DFT results

According to HSE, LaOBiTe$_{2}$ [P4/nmm] has a calculated smallest direct gap of 1.082 eV.
At the GGA-PBEsol level, the (100) facet of orthorhombic PtGe (11.5 Å slab) shows a work function of 4.85 eV.
According to PBE+D3(BJ), ordered Sn$_{0.5}$Ge$_{0.5}$O$_{2}$ [P2$_{1}$2$_{1}$2] has a calculated band gap of 0.83 eV.
According to r²SCAN, Bi$_{2}$Sb$_{2}$Se$_{3}$Te$_{3}$ [R3m] has a calculated widest gap near the Fermi level of 0.386 eV and a calculated gap between filled and empty levels of 0.386 eV.
At the r²SCAN level, the (11$\bar{2}$0) facet of Ti$_{4}$Al$_{2}$CN [P$\bar{3}$m1] (6.1 Å slab) shows a density of states within about 0.2 eV of the Fermi level of 0.585 states/eV per atom.
According to DFT-LDA, substitutional Mg on the In site in InAl$_{3}$PAs$_{3}$ [Cm] (1 in every 4 substituted) (remark: doubtful: it includes the strain energy of another functional's geometry) has a substitution energy of 0.32 eV.
According to GGA-PBEsol, TaSiC$_{2}$ [P3m1] has an energy of formation of 0.05 eV per atom.
According to r²SCAN, the (0001) facet of ScCd$_{3}$ [P6$_{3}$/mmc] (7.2 Å slab) has a calculated band gap of 0.00 eV.
At the SevenNet-0 (machine-learned potential) level, ordered In$_{1.25}$Ga$_{0.75}$O$_{3}$ [P1] shows an energy of mixing from In2O3 and Ga2O3 in the Pbcn structure of 18.96 meV/atom.
At the HSE06@PBE level, In$_{3}$Al$_{2}$P$_{4}$Sb [Cm] shows a calculated smallest direct gap of 1.064 eV.
According to MACE-MPA-0 (machine-learned potential), the (001) facet of ScAlO$_{3}$ perovskite [Pnma] (7.4 Å slab) has a surface energy of 1.59 J/m².
According to GGA-PBE, the (10-10) surface of W2MoN3 [P-62m] (12.9 Å film) has a work function of 4.56 eV.
When bulk ZnSe0.5Te0.5 (alloy, F-43m) is measured, the band gap is 2.3 eV. At the HSE06@PBE level, the (11$\bar{2}$0) facet of ordered ZnSe$_{0.5}$Te$_{0.5}$ [P3m1] (6.3 Å slab) shows a calculated smallest direct gap of 2.842 eV.
According to MACE-MPA-0 (machine-learned potential), Ti2N2O [Cmc21] has a bulk modulus of 70 GPa.
According to DFT-LDA, Ta$_{2}$S$_{5}$ [C2/m] has a density of states within about 0.4 eV of the Fermi level of 0.287 states/eV per atom.
According to MS2, the (001) facet of CdSbS$_{2}$Cl [Pnma] (12.8 Å slab) (remark: doubtful: it includes the strain energy of another functional's geometry) has a surface energy of 0.28 J/m².
According to GGA-PBEsol, the (110) surface of BeFeNiSi [F-43m] (9.5 Å film) (remark: doubtful) has a mean distance to the nearest neighbour of 2.280 Å, a distance between the film's outermost nuclei of 7.740 Å and a shortest distance between two atoms of 2.235 Å.
According to GGA-PBEsol, SnSi5C6 [Cm] has a volume of 11.2 Å³ per atom.
At the GGA-PBE level, W substituting for Mo (site 2 of 2) in δ-MoN [P63mc] (1 in 16) shows a density of states within about 0.4 eV of the Fermi level of 0.410 states/eV per atom.
At the GGA-PBE level, HfTi$_{2}$VSi$_{4}$ [Pmmm] shows a volume of 15.0 Å³ per atom.
At the GGA-PBEsol level, substitutional I on the Te site in rock-salt LaTe (1 in every 16 substituted) shows a density of states within about 0.4 eV of the Fermi level of 0.681 states/eV per atom.
According to GGA-PBE, the (0001) facet of Nb$_{3}$Te$_{4}$ [P6$_{3}$/m] (3.6 Å slab) has a work function of 4.32 eV.
Measurements on NiSi (Pnma) find a formation enthalpy of -85.9 kJ/mol. At the r²SCAN level, NiSi [Pmmn] shows an energy of formation of -0.40 eV per atom.
According to GGA-PBEsol, the (010) surface of NaLiY2Se4 [C2/m] (8.1 Å film) has a mean distance to the nearest neighbour of 2.692 Å, a distance between the film's outermost nuclei of 6.353 Å and a shortest distance between two atoms of 2.555 Å.
At the r2SCAN+D3(BJ) level, a two-dimensional crystal of WMoSSe$_{3}$ [Pmn2$_{1}$] (4 layers thick) shows a hole mass (harmonic mean over directions) of 1.089 m_e.
At the PET-OMat-S (machine-learned potential) level, substitutional Sn on the Si site in Si$_{4}$GeC$_{3}$ [P$\bar{4}$3m] (1 in every 16 substituted) shows a substitution energy of 1.58 eV.
At the DFT-LDA level, the (110) facet of VMoNi$_{4}$ [C2/m] (9.8 Å slab) shows a calculated band gap of 0.00 eV.
According to r²SCAN, a (100) surface slab of NbWO$_{4}$ (~10 Å slab cut parallel to {110} of the tetragonal parent structure, with S occupying the outermost O sites) has a work function of 4.99 eV.
According to r²SCAN, the (11$\bar{2}$0) facet of Mg$_{2}$Sn$_{2}$As$_{3}$ [R3m] (10.1 Å slab) (remark: doubtful: it includes the strain energy of another functional's geometry) has a surface energy of 0.41 J/m².
When bulk BiSbSe2Te (alloy, R-3m) is measured, the band gap is 0.16 eV (300 K, onset of infrared transmittance). According to r2SCAN+D3(BJ), a two-dimensional crystal of BiSbSe$_{2}$Te [R3m] (2 layers thick) has a calculated smallest direct gap of 0.927 eV.
According to r²SCAN, the (010) facet of TiMo [Cmmm] (11.6 Å slab) has a surface energy of 2.33 J/m².
At the r²SCAN level, the (010) facet of LaAu [Cmcm] (17.0 Å slab) shows a density of states within about 0.2 eV of the Fermi level of 0.823 states/eV per atom.